Computed values

compound & symmetry & method & DMC atomization energy per atom [eV/atom] & experiment \\
\hline
Mg5P8 & C2/m, No. 12 & diffusion Monte Carlo on cohesion (with LDA's fixed nodes) & 3.12 & - \\
α-quartz SiO2 & P3221, No. 154 & diffusion Monte Carlo on cohesion (with LDA's fixed nodes) & 6.50 & cohesive energy 434 kcal/mol (quartz) \\
Ca2SiB2O7 & P-421m, No. 113 & diffusion Monte Carlo on cohesion (with LDA's fixed nodes) & 6.46 & - \\
NaSi2N3 & Cmc21, No. 36 & diffusion Monte Carlo on cohesion (with LDA's fixed nodes) & 5.39 & - \\
Sr2OTe & P4/nmm, No. 129 & diffusion Monte Carlo on cohesion (with LDA's fixed nodes) & 4.58 & - \\
pretulite (ScPO4) & - & diffusion Monte Carlo on cohesion (with LDA's fixed nodes) & 6.31 & - \\
hexagonal antiperovskite Ba3SbN & - & diffusion Monte Carlo on cohesion (with LDA's fixed nodes) & 3.64 & - \\
MgCN2 & R-3m, No. 166 & diffusion Monte Carlo on cohesion (with LDA's fixed nodes) & 5.433 & - \\
alpha-Li3N & - & diffusion Monte Carlo on cohesion (with LDA's fixed nodes) & 2.84 & - \\
Ba(C6H4O2N)(NO3) & P-1, No. 2 & diffusion Monte Carlo on cohesion (with LDA's fixed nodes) & 5.08 & - \\
YI3 & R-3, No. 148 & diffusion Monte Carlo on cohesion (with LDA's fixed nodes) & 3.82 & cohesive energy 3.46 eV per atom (heats of formation) \\
Sr2BeO3 & C2/c, No. 15 & diffusion Monte Carlo on cohesion (with LDA's fixed nodes) & 5.426 & - \\
YAlS3 & Ama2, No. 40 & diffusion Monte Carlo on cohesion (with LDA's fixed nodes) & 5.17 & - \\
tetragonal CsN3 & - & diffusion Monte Carlo on cohesion (with LDA's fixed nodes) & 3.86 & - \\
CsBeAsO4 & Pna21 & diffusion Monte Carlo on cohesion (with LDA's fixed nodes) & 4.76 & - \\
Sr2BN2F & Pnma, No. 62 & diffusion Monte Carlo on cohesion (with LDA's fixed nodes) & 5.34 & - \\
Mg2Te3O8 & C2/c, No. 15 & diffusion Monte Carlo on cohesion (with LDA's fixed nodes) & 4.02 & - \\
SrSbF5 & Pbcm, No. 57 & diffusion Monte Carlo on cohesion (with LDA's fixed nodes) & 4.45 & - \\
Be2GeSiP4 & I-4, No. 82 & diffusion Monte Carlo on cohesion (with LDA's fixed nodes) & 3.97 & - \\
Ba3Al3N5 & P-1, No. 2 & diffusion Monte Carlo on cohesion (with LDA's fixed nodes) & 4.86 & - \\
SeOF2 & Pca21, No. 29 & diffusion Monte Carlo on cohesion (with LDA's fixed nodes) & 3.10 & - \\
Sb2TeSe2 & R3m, No. 160 & diffusion Monte Carlo on cohesion (with LDA's fixed nodes) & 2.806 & - \\
Al4SiC4 & Pnma, No. 62 & diffusion Monte Carlo on cohesion (with LDA's fixed nodes) & 5.69 & - \\
ordered Sr0.25Ca0.75O & Pm-3m, No. 221 & diffusion Monte Carlo on cohesion (with LDA's fixed nodes) & 5.39 & - \\
farringtonite Mg3(PO4)2 & - & diffusion Monte Carlo on cohesion (with LDA's fixed nodes) & 5.49 & - \\
CdBeSi2N4 & I-4 & diffusion Monte Carlo on cohesion (with LDA's fixed nodes) & 5.05 & - \\
Mg2Al2Se4S & P-3m1, No. 164 & diffusion Monte Carlo on cohesion (with LDA's fixed nodes) & 3.96 & - \\
CaC2 & I4/mmm & diffusion Monte Carlo on cohesion (with LDA's fixed nodes) & 5.86 & - \\
Ca4ZrN4 & P-1, No. 2 & diffusion Monte Carlo on cohesion (with LDA's fixed nodes) & 4.91 & - \\
rocksalt MgS & - & diffusion Monte Carlo on cohesion (with LDA's fixed nodes) & 3.92 & cohesive energy 4.04 eV per atom (with the zero-point energy taken out) \\
sinoite (Si2ON2) & - & diffusion Monte Carlo on cohesion (with LDA's fixed nodes) & 6.24 & - \\
ordered MgTe0.25S0.75 & Pm-3m, No. 221 & diffusion Monte Carlo on cohesion (with LDA's fixed nodes) & 3.59 & - \\